GGA-PBEsol gives cubic dimagnesium silicide (uniaxial [111] strain of +0.8%) a volume of 21 Å³ per atom. Experiment gives unstrained Mg2Si (Fm-3m) a volume of 21.22 Å³/atom (diffraction).
PET-OMAD-S (machine-learned potential) gives WSiAs in P4/nmm a volume of 15 Å³ per atom.